We ran GGA-PBEsol on In-site Ge in Heusler ErCu2In (1 in 8) and found that its length of lattice vector a is 6.496 angstrom, its doped-site bond distance d_avg, averaged over the 8 nearest neighbours is 2.775 angstrom and its change in cell volume per atom is -1.295 %.
We ran r²SCAN on TiAg2Al (space group Fm-3m) and found that its length of lattice vector a is 6.406 angstrom, its density is 7.343 g/cm³, its ⟨dNN⟩ is 2.774 angstrom and its average distance from Ag to its 8 nearest neighbors is 2.774 angstrom.
When Sr2CaPt6PdB2 (space group C2/m) is calculated with r²SCAN, the length of lattice vector a is 9.604 angstrom, the b lattice parameter is 5.549 angstrom and the c lattice constant is 8.363 angstrom.
We ran r²SCAN on S-site P (site 1 of 2) in Ba2CaB2S6 (space group C2/m) (1 in 18) and found that its length of lattice vector a is 11.55 angstrom, its b lattice parameter is 6.594 angstrom, its c lattice constant is 8.025 angstrom, its mean distance between the dopant and the closest atom is 1.837 angstrom and its change in cell volume per atom is 0.795 %.
We ran r²SCAN on NaY2AgSe4 (space group P2/m) and found that its length of lattice vector a is 7.143 angstrom, its b lattice parameter is 4.132 angstrom and its c lattice constant is 7.147 angstrom.
When CuGeNO (space group Pmc21) is calculated with HSE, the length of lattice vector a is 3.072 angstrom, the b lattice parameter is 6.709 angstrom, the c lattice constant is 5.235 angstrom, the density is 5.114 g/cm³, the ⟨dNN⟩ is 1.805 angstrom and the shortest nearest-neighbor distance is 1.747 angstrom.
When N substituting for O in GdNiO3 (space group R-3c) (8.33% N) is calculated with GGA-PBEsol, the length of lattice vector a is 5.384 angstrom, the c lattice constant is 12.42 angstrom, the doped-site bond distance d_avg, averaged over the 2 nearest neighbours is 1.819 angstrom and the change in cell volume per atom is 0.001 %.
We ran GGA-PBEsol on PuIn (space group P4/mmm) and found that its length of lattice vector a is 3.115 angstrom, its c lattice constant is 4.916 angstrom, its density is 12.49 g/cm³, its ⟨dNN⟩ is 3.115 angstrom and its shortest nearest-neighbor distance is 3.115 angstrom.
When L10 NiPt (space group P4/mmm) is calculated with r²SCAN, the length of lattice vector a is 2.709 angstrom and the c lattice constant is 3.574 angstrom.
When Ni-site Sb in double perovskite La2NiRuO6 (1 in 4) is calculated with r²SCAN, the length of lattice vector a is 5.561 angstrom, the b lattice parameter is 5.668 angstrom, the c lattice constant is 9.701 angstrom, the doped-site bond distance d_avg, averaged over the 6 nearest neighbours is 1.983 angstrom and the change in cell volume per atom is 1.480 %.
We ran r²SCAN on Sr5PtAg2 (space group C2/c) and found that its length of lattice vector a is 18.41 angstrom, its b lattice parameter is 7.569 angstrom, its c lattice constant is 8.419 angstrom and its β (conventional cell) is 97.60 deg.
When Hf-site Al (10-fold site) in Hf3Te2 (space group I4/mmm) (16.7% Al) is calculated with r2SCAN+D3(BJ), the length of lattice vector a is 3.638 angstrom, the c lattice constant is 17.93 angstrom, the doped-site bond distance d_avg, averaged over the 10 nearest neighbours is 3.050 angstrom and the change in cell volume per atom is -3.900 %.
We ran r²SCAN on ordered BeSnP0.5As1.5 (space group C2) and found that its length of lattice vector a is 12.47 angstrom, its b lattice parameter is 5.563 angstrom and its c lattice constant is 5.560 angstrom.
When Rh substituting for Hf in tetragonal SrHfO3 (space group I4/mcm) (1 in 6) is calculated with r²SCAN, the length of lattice vector a is 5.691 angstrom, the c lattice constant is 8.220 angstrom, the doped-site bond distance d_avg, averaged over the 6 nearest neighbours is 2.000 angstrom and the change in cell volume per atom is -2.029 %.
We ran r²SCAN on SnGe5Si2 (space group P3m1) and found that its length of lattice vector a is 4.028 angstrom and its c lattice constant is 26.72 angstrom.
We ran r²SCAN on As substituting for Bi in Ca5Bi3 (space group P63/mcm) (1 in 12) and found that its length of lattice vector a is 9.153 angstrom, its c lattice constant is 7.094 angstrom, its doped-site bond distance d_avg, averaged over the 11 nearest neighbours is 3.445 angstrom and its change in cell volume per atom is -1.496 %.
When Ni substituting for Cu in CuInTe2 (space group I-42d) (1 in 10) is calculated with r²SCAN, the length of lattice vector a is 6.246 angstrom, the c lattice constant is 12.41 angstrom, the doped-site bond distance d_avg, averaged over the 4 nearest neighbours is 2.544 angstrom and the change in cell volume per atom is -0.178 %.
We ran r²SCAN on MgNiSi (space group Pnma) and found that its length of lattice vector a is 6.350 angstrom, its b lattice parameter is 3.956 angstrom and its c lattice constant is 6.716 angstrom.
We ran GGA-PBEsol on Fe4Ga3Ge (space group P4/mmm) and found that its length of lattice vector a is 2.847 angstrom, its c lattice constant is 11.41 angstrom, its density is 9.064 g/cm³, its ⟨dNN⟩ is 2.456 angstrom and its average distance from Ga to its 8 nearest neighbors is 2.479 angstrom.
When V4Rh4Co (space group I4/mmm) is calculated with r²SCAN, the length of lattice vector a is 8.033 angstrom and the c lattice constant is 3.653 angstrom.
We ran r²SCAN on Pt8PdAl2 (space group C2/m) and found that its length of lattice vector a is 14.01 angstrom, its b lattice parameter is 3.918 angstrom, its c lattice constant is 6.264 angstrom, its density is 17.41 g/cm³, its ⟨dNN⟩ is 2.619 angstrom and its β (conventional cell) is 107.2 deg.
We ran r²SCAN on S-site P (3-fold site) in Al5S8 (space group F-43m) (1 in 32) and found that its length of lattice vector a is 9.995 angstrom, its doped-site bond distance d_avg, averaged over the 3 nearest neighbours is 2.186 angstrom and its change in cell volume per atom is 3.318 %.
When Cl-site Te in trigonal Na3InCl6 (1 in 24) is calculated with HSE, the length of lattice vector a is 6.999 angstrom, the c lattice constant is 12.68 angstrom, the doped-site bond distance d_avg, averaged over the 4 nearest neighbours is 3.121 angstrom and the change in cell volume per atom is 2.179 %.
When Y substituting for Hf (12-fold site) in Hf5Te4 (space group I4/m) (6.67% Y) is calculated with r²SCAN, the length of lattice vector a is 10.87 angstrom, the c lattice constant is 3.742 angstrom, the doped-site bond distance d_avg, averaged over the 12 nearest neighbours is 3.185 angstrom and the change in cell volume per atom is 1.520 %.
We ran r²SCAN on B-site Au in low-pressure Mg3BN3 (1 in 6) and found that its length of lattice vector a is 3.544 angstrom, its c lattice constant is 16.32 angstrom, its doped-site bond distance d_avg, averaged over the 2 nearest neighbours is 1.914 angstrom and its change in cell volume per atom is 2.491 %.
When Rh-site Ir in EuRhAl4Si2 (space group P4/mmm) (1 in 4) is calculated with GGA-PBEsol, the length of lattice vector a is 4.149 angstrom, the c lattice constant is 8.198 angstrom, the doped-site bond distance d_avg, averaged over the 8 nearest neighbours is 2.500 angstrom and the change in cell volume per atom is 0.281 %.
When Pd-site Bi in beta-PdCu (1 in 16) is calculated with r²SCAN, the length of lattice vector a is 3.001 angstrom, the doped-site bond distance d_avg, averaged over the 8 nearest neighbours is 2.704 angstrom and the change in cell volume per atom is 2.194 %.
We ran HSE on KTlO (space group C2/m) and found that its length of lattice vector a is 13.05 angstrom, its b lattice parameter is 3.642 angstrom, its c lattice constant is 6.321 angstrom, its density is 5.997 g/cm³, its ⟨dNN⟩ is 2.449 angstrom and its β (conventional cell) is 107.0 deg. In the lab, KTlO (C2/m) shows a = 12.91, b = 3.625, c = 6.283 Å (on the paper's own axes).
When Ca2IrZn6 (space group P-3m1) is calculated with r²SCAN, the length of lattice vector a is 5.534 angstrom, the c lattice constant is 6.013 angstrom, the density is 6.921 g/cm³, the ⟨dNN⟩ is 2.688 angstrom and the average distance from Ca to its 18 nearest neighbors is 3.275 angstrom.
We ran r²SCAN on Se substituting for Ge in Sr3GeO (space group Pnma) (1 in 8) and found that its length of lattice vector a is 7.250 angstrom, its b lattice parameter is 10.08 angstrom, its c lattice constant is 7.099 angstrom, its doped-site bond distance d_avg, averaged over the 8 nearest neighbours is 3.323 angstrom and its change in cell volume per atom is 0.559 %.
We ran r²SCAN on Ra-site La in RaAs3 (space group C2/m) (1 in 8) and found that its length of lattice vector a is 10.36 angstrom, its b lattice parameter is 7.898 angstrom, its c lattice constant is 6.153 angstrom, its doped-site bond distance d_avg, averaged over the 10 nearest neighbours is 3.380 angstrom and its change in cell volume per atom is -2.861 %.
When Mg2Zr2Zn (space group I4/mmm) is calculated with r²SCAN, the length of lattice vector a is 3.167 angstrom, the c lattice constant is 20.52 angstrom, the density is 4.783 g/cm³, the ⟨dNN⟩ is 2.975 angstrom and the shortest nearest-neighbor distance is 2.891 angstrom.